With r²SCAN, we obtain for MgPb5SSe5 (P2/m) a volume per atom of 27.6 A^3/atom.
With TASK, we obtain for K2TaSBr5 (I4mm) a calculated band gap of 2.57 eV.
With MACE-MPA-0 (machine-learned potential), we obtain for ordered MgInI0.5Br1.5Cl (Fmmm) a shear modulus (VRH average) of 13.97 GPa, a Young's modulus (Voigt–Reuss–Hill average) of 36.27 GPa, an ω_max(Γ) of the simulation cell of 310.7 1/cm, a ν (Hill average) of 0.298, a polycrystalline longitudinal sound velocity of 3.488 km s⁻¹ and a polycrystalline transverse sound velocity of 1.871 km s⁻¹.
Calculations on ordered In0.5Ga0.5As0.25Sb0.25P0.5 (Pm) (at 2 GPa) with r²SCAN yield a volume per atom of 24.9 A^3/atom.
Calculations on Hg2At3Br (Cm) with TASK yield an electron effective mass of 0.88 m0.
Calculations on FeB-type HfSi (Pnma) with LDA (remark: doubtful: it includes the strain energy of another functional's geometry) yield a ΔHf of -0.90 eV/atom. When it is measured, the formation enthalpy is -142 kJ/mol (298 K).
Calculations on ordered Al2Sb0.5As0.5Bi (I-4) with r²SCAN (remark: without LO-TO splitting) yield a top zone-centre optical mode of 344 1/cm.
Calculations on Zr3SeS5 (R3) ((0001) biaxial strain, ε = -1%) with PET-OMAD-S+D3(BJ) (machine-learned potential) yield a wavenumber of the lowest-lying optical phonon at the Brillouin zone centre (negative if imaginary) of 78.75 1/cm.
With optB88-vdW, we obtain for Sn4GeSi3 (R3m) a volume per atom of 28.5 A^3/atom.
With PET-OMAD-S (machine-learned potential), we obtain for SiC (Pnnm) an average lattice thermal conductivity at 300 K of 272.2 W m-1 K-1 and an isotropic average of the lattice thermal conductivity tensor at 300 K in the absence of isotopic disorder of 299.1 W m-1 K-1. In the lab, SiC (4H, P63mc) shows a thermal conductivity of 4.9 W/(cm K) (very high purity, lightly n-type).
Calculations on KBrCl2 (R-3m) (under +1.5% shear between [1-100] and [0001]) with r²SCAN+rVV10 yield a strain energy of -0.033 meV/atom and a τ_shear of -0.018 GPa.
With AM05, we obtain for the titanium tantalum aluminum carbide Ti5TaAl2C4 (P-3m1) a DOS within ~0.4 eV of EF of 0.343 states/eV per atom.
Calculations on Ti3S2Se4 (P3m1) with r²SCAN+D3(BJ) (remark: without LO-TO splitting) yield a top zone-centre optical mode of 366 1/cm.
With RPA@r²SCAN, we obtain for B3 BeTe a ΔHf of -0.56 eV/atom.
Calculations on the strontium magnesium selenide SrMgSe2 (R3m) with PET-MAD-S 1.6 (machine-learned potential) yield a wavenumber of the lowest-lying optical phonon at the Brillouin zone centre (negative if imaginary) of 102.2 1/cm.
Calculations on ScHBr2 (P6_3/mmc) with rVV10 yield a ΔHf of -1.55 eV/atom.
With MS2, we obtain for the iron silicide FeSi2 (Fm-3m) ((001) biaxial strain, ε = +3.6%) a volume per atom of 13.2 A^3/atom. In experiments on unstrained FeSi2 (P4/mmm), the volume is 12.88 Å³/atom (diffraction).
With SG4, we obtain for the potassium mercury tin selenide K2HgSnSe4 (I-42m) ((001) biaxial strain, ε = -3%) a calculated band gap of 1.37 eV. Experiment gives unstrained K2HgSnSe4 (tetragonal) a band gap of 2.01 eV.
With HSE06+D3(BJ), we obtain for CoAsO4 (C2/m) ((100)-plane biaxial strain: +2.4%, cell clamped out of plane) (remark: without LO-TO splitting) a top zone-centre optical mode of 699 1/cm.
Calculations on the Mn-Ni compound MnNi3 (R-3m) with LDA (VWN) yield a net magnetization of 1.12 μB per atom. In experiments on Ni0.75Mn0.25 (Pm-3m), the saturation moment per atom is 1.02 μB (atomically ordered).
Calculations on the Mo-Ni compound MoNi2 (P6/mmm) with EAM (force field) yield a volume per atom of 13.1 A^3/atom.
Calculations on ordered Mg0.25Hg0.25Zn0.5S (P3m1) with r²SCAN yield a calculated band gap of 1.42 eV.
Calculations on Ag4TiTe2S2 (C2) with PBEsol yield a polycrystalline longitudinal sound velocity of 3.515 km s⁻¹, a polycrystalline transverse sound velocity of 1.654 km s⁻¹ and an elastic-constant Debye temperature TD of 191.5 K.
Calculations on GeBi4Te7 (P-3m1) with r²SCAN+rVV10 yield a volume per atom of 33.5 A^3/atom.
Calculations on Sr2TeI2 (P-3m1) ((0001) biaxial strain, ε = -1%) with LDA yield a volume per atom of 38.7 A^3/atom.
With PBEsol, we obtain for ordered Sn0.5Ge0.5S0.5Se0.5 (R3m) (remark: doubtful: it relaxed to a cell whose proportions differ from the given one's by over 8%) a volume per atom of 22.7 A^3/atom.
With PBEsol, we obtain for ordered Rb0.5K0.5MgSb (P4mm) (remark: doubtful) a harmonic average of the effective mass of holes over crystal directions of 0.494 m0.
With r²SCAN, we obtain for Zr2CB (Pmma) a calculated band gap of 0.00 eV.
With PBEsol, we obtain for NaCsSeO4 (I-4) a volume per atom of 23.2 A^3/atom.
Calculations on the Lu-Pd-Ag compound Lu2PdAg (P4/mmm) (under uniaxial strain of +1% in the [110] direction) with LDA (remark: doubtful) yield a DOS within ~0.2 eV of EF of 0.580 states/eV per atom and an average vF of 6.460 10⁵ m/s.
With PET-OMAD-S (machine-learned potential), we obtain for InGaAl2O6 (R-3) a volume per atom of 10.6 A^3/atom.
Calculations on the scandium manganese gold carbide Sc2MnAuC (P4/mmm) with HSE06 (remark: not the ground state) yield a net magnetization of 0.66 μB per atom.